Simulation summary

[rev-vdW-DF2] SnTeS4 [P-1], +0.5% equibiaxial strain in (100): electron band mass = 0.56 mₑ
[PBEsol] Bi2S3 (bismuth sulfide) [P31c], -1.6% equibiaxial strain in (0001): electron band mass = 0.20 mₑ [experimental value: Bi2S3 (Pnma): electron mass = 0.76 m_e (polycrystal, 3.4e+19 carriers per cm³, 295 K)]
[MS1] K2CdCl4 [C2/m]: electron band mass = 0.50 mₑ
[r2SCAN] Cd2TiO4 [P4322], with the lattice vectors of Zn2TiO4: electron band mass = 0.85 mₑ